crystal	symmetry	method	static dielectric constant ε0	experiment
Y2O3	R-3c	PBEsol	15.7	Y2O3 (Ia-3): static permittivity = 15 (gate dielectric)
ilmenite CdTiO3	R-3	PBEsol	21.6	static permittivity = 27 (powder, in the basal plane, infrared reflectance)
Hf4TiSnSi2O16	P-4m2	LDA	21.2	-